cubic CeO2 by rev-vdW-DF2 -> isotropic shear modulus μ (Hill approximation) 65.45 GPa, Hill-averaged Young's modulus 174.2 GPa, second-order elastic constant C11 322.6 GPa, second-order elastic constant C12 96.30 GPa, second-order elastic constant C44 44.60 GPa, Poisson's ratio (Voigt–Reuss–Hill average) 0.331; vs observed: shear modulus 82.7 GPa (cubic fluorite, ceramic, ultrasonic shear sound speed and XRD density), Young's modulus 249 GPa (fluorite, polycrystal, 298 K), C11 403 GPa (fluorite, single crystal, 298 K), C12 105 GPa (Brillouin scattering), C44 60 GPa (fluorite, single crystal, 298 K), Poisson's ratio 0.3 (fluorite, 298 K)
NbMnNi2 in I4/mmm, tetragonal by DFT-PBEsol -> magnetization M 0.55 μ_B/atom
TiNbMoCu in Pmmm, orthorhombic, 1/1 superlattice by BEEF-vdW -> volume per atom 15.8 Å³ per atom
GeSe2 in I-42d, tetragonal by r2SCAN+D3(BJ) (remark: doubtful: it includes the strain energy of another functional's geometry) -> E_f -0.30 eV atom⁻¹; vs observed: GeSe2 (phase not stated): formation enthalpy -93.2 kJ/mol (single crystal, 298.15 K, mean of two discrepant calorimetric methods, uncertainty 12 kJ/mol, fluorine combustion)
PbSnSe2, atomically thin sheet, bilayer, twist angle 180°, Pb above subsurface Se by DFT-HSE06 -> electronic DOS in a window of about ±0.2 eV centered on the Fermi energy 0.241 states/eV per atom
Sr2Y2CuAgSeSTe4 in Cm, monoclinic, 2/2 superlattice by DFT-r2SCAN -> average distance between Cu and its 4 nearest neighbours 2.571 angstrom, average distance between Ag and its 4 nearest neighbours 2.690 angstrom
Pd3Ag2Sb in Cmmm, orthorhombic by mBEEF (remark: doubtful: it includes the strain energy of another functional's geometry) -> E_f -0.28 eV atom⁻¹
Pt3Au in Pm-3m, cubic by LAK -> volume per atom 16.8 Å³ per atom
Ir2GaGe in Pmc21, orthorhombic, 1/1 superlattice by DFT-r2SCAN -> average distance between Ge and its 10 nearest neighbours 2.704 angstrom
LiAu2 in Fd-3m by MS0 -> E_f -0.41 eV atom⁻¹
orthorhombic VIr by DFT-PBEsol -> E_f -0.53 eV atom⁻¹
ScInN2 in Pmm2, 3 + 3 superlattice by DFT-PBEsol (remark: doubtful) -> static ε_r 12.8
FeRuPt in I4mm, tetragonal by DFT (LDA) (remark: not the ground state) -> electronic DOS in a window of about ±0.4 eV centered on the Fermi energy 1.136 states/eV per atom, DOS spin polarization near E_F 4.42 %, maximum local spin moment 1.666 μ_B
Nb2Ta2AlGa in P-6m2, hexagonal, 1/1 superlattice by DFT-PBEsol -> E_f -0.18 eV atom⁻¹
SrPd2GaSi in P4/nmm, tetragonal by DFT-PBEsol -> volume per atom 18.7 Å³ per atom
SnGeSe4 in I-4, 3 + 3 superlattice by DFT-PBEsol -> photon energy at which the absorption coefficient reaches 10 μm⁻¹ 1.819 eV, power reflection coefficient at 589 nm 38.05 %, refractive index at a wavelength of 589 nm 3.666, extinction coefficient k at 589 nm 1.379, refractive index at a wavelength of 193 nm 1.700, extinction coefficient k at 193 nm 2.147
Zr2HfGeO8 in I-4, tetragonal, 1/1 superlattice by DFT (LDA) -> volume per atom 10.6 Å³ per atom
CoPt2 in I4/mmm by DFT-r2SCAN -> E_f -0.17 eV atom⁻¹
Sc2AgMg in Cmcm, orthorhombic by AM05 (remark: doubtful: it includes the strain energy of another functional's geometry) -> E_f -0.14 eV atom⁻¹
RbScS2 in R3m, rhombohedral by revTPSS (remark: doubtful: it includes the strain energy of another functional's geometry) -> E_f -1.80 eV atom⁻¹
Ga2Se2S in I41md, tetragonal by DFT-r2SCAN -> m_e* 0.24 m_e
AgLaPdPtAl2 in P2/c, monoclinic, 2/2 superlattice by DFT-PBEsol -> electronic DOS in a window of about ±0.4 eV centered on the Fermi energy 0.524 states/eV per atom
Mg2La3Sn in Cmmm, orthorhombic by DFT-HSE06 -> calculated energy gap 0.00 eV
Ba4Pt2CuAu in R3m, rhombohedral, 2/2 superlattice by DFT-PBEsol -> electronic DOS in a window of about ±0.4 eV centered on the Fermi energy 0.726 states/eV per atom
Hg3ZnS2Te2 in P3m1, trigonal by DFT-PBEsol -> power reflection coefficient at 589 nm 32.30 %, refractive index at a wavelength of 589 nm 3.435, extinction coefficient k at 589 nm 0.790, refractive index at a wavelength of 193 nm 1.698, extinction coefficient k at 193 nm 1.962
Hf2Au2InGa in R3m, rhombohedral, 2/2 superlattice by DFT-HSE06 -> calculated energy gap 0.66 eV
CdBr2, atomically thin sheet by DFT (LDA) -> calculated lowest direct bandgap 3.261 eV
Mg2SnGeO6 in Amm2, orthorhombic, 2/2 superlattice by MACE-MPA-0+D3(BJ) (machine-learned potential) -> bulk modulus 157 GPa
CuInSe2 in P-4m2, tetragonal by DFT-r2SCAN -> calculated energy gap 0.00 eV; vs observed: CuInSe2 (I-42d): band gap 1.04 eV (298 K)
Zr2ZnN in Cmcm by PET-OMat-S (machine-learned potential) -> volume per atom 15.7 Å³ per atom
InSnCu2 in P-3m1, trigonal, 4/4 superlattice by DFT-r2SCAN -> E_f 0.00 eV atom⁻¹
tetragonal PbTiO3 in P4mm, tetragonal by mBEEF -> volume per atom 14.0 Å³ per atom; vs observed: volume 12.67 Å³/atom (158 K, diffraction)